Simulation summary

Compound, Space group, Case, Method, Result, expt.
Mg3Zn3SSe5, Cm, 2 + 2 superlattice, DFT (PBEsol), volume 24 Å³/atom, -
hcp Co, P63/mmc, -, r2SCAN meta-GGA, density of states within about 0.4 eV of the Fermi level 0.797 states/eV per atom; spin polarisation near the Fermi level -69.73 %; largest spin moment on one atom 1.791 μB, "ordered moment 1.71 μB (powder, for Co)"
C2Hf3N2Zr3, R3, 1 + 1 superlattice, DFT (PBEsol), volume 14 Å³/atom, -
Ge2P2Te, -, "sheet, two layers, turned 180°, P over P", PBE+D3(BJ), work function 4.8 eV, -
indium(II) telluride, -, ultrathin sheet, PBE+D3, ionization potential 5.4 eV, -
NaO3Ti2, P-3m1, -, DFT (PBE), volume 11 Å³/atom, -
N2TaTi, P-6m2, -, PET-MAD-S 1.6 (machine-learned potential), elastic constant C44 180.1 GPa; highest zone-centre vibration of the computed cell 697.2 cm⁻¹; Poisson's ratio (Hill average) 0.203; longitudinal speed of sound in a polycrystal 7.119 km/s; transverse speed of sound in a polycrystal 4.344 km/s; elastic Debye temperature 662.2 K, -
PtS2, -, "sheet, two layers, turned 180°, S over S", PBE+D3(BJ), ionization potential 6.0 eV, -
marcasite-type As2Os, -, -, DFT (PBEsol), density 11.16 g/cm³; mean distance to the nearest neighbour 2.442 Å; lattice constant a 5.428 Å; lattice constant b 6.194 Å; lattice constant c 3.010 Å; mean distance from As to its 4 nearest neighbours 2.476 Å, "density 11.19 g/cm³ (marcasite, from X-ray cell), a = 5.406, b = 6.175, c = 2.994 Å (298 K, diffraction, on the paper's own axes)"
InAlO3, P63/mmc, -, DFT (PBEsol), volume 11 Å³/atom, -
indium(II) selenide, -, "ultrathin sheet, two layers, parallel, Se over a hollow", HSE06 hybrid DFT, theoretical band gap 1.8 eV, -
HfO4Zr, Cmmm, -, DFT (PBE), density 7.166 g/cm³; mean distance to the nearest neighbour 2.100 Å; lattice constant a 6.896 Å; lattice constant b 6.911 Å; lattice constant c 3.245 Å; mean distance from Zr to its 6 nearest neighbours 2.115 Å, -
O4SnTi, I-4m2, 1 + 1 superlattice, DFT-LDA, theoretical band gap 2.3 eV, -
GaInSeTe, -, "ultrathin sheet, two layers, parallel, Se over Ga", PBE+D3(BJ), theoretical smallest direct gap 1.132 eV, -
SSeSn4Te2, Pm, -, DFT-LDA, hole mass (harmonic mean over directions) 0.198 m_e; shear modulus (Hill average) 22.68 GPa; Young's modulus (Hill average) 57.25 GPa; highest zone-centre vibration of the computed cell 240.5 cm⁻¹; Poisson's ratio (Hill average) 0.262, -
bismuth sulphide, -, "ultrathin sheet, two layers, parallel, S over a deeper S", HSE06@PBE, electron affinity 5.1 eV, -